How well do first-principles methods describe wurtz-stannite Cu2MnSiS4?

Density: calculated: r²SCAN+rVV10 3.86 g/cm³; DFT (PBE) 3.76 g/cm³; DFT (r2SCAN) 3.82 g/cm³; hybrid DFT (HSE06) 3.718 g/cm³ | measured: 3.8 g/cm³ (orthorhombic); 3.74 g/cm³ (orthorhombic, calculated from X-ray cell); 3.7431 g/cm³ (orthorhombic, calculated from X-ray cell)
Curie-Weiss temperature: calculated: DFT (r2SCAN) -24 K | measured: -12.5 K (from the magnetic susceptibility, on a polycrystal)
Néel temperature: calculated: DFT (r2SCAN) 8.9 K | measured: 8 K (for Mn, of the Mn moments, from the magnetic susceptibility, on a polycrystal)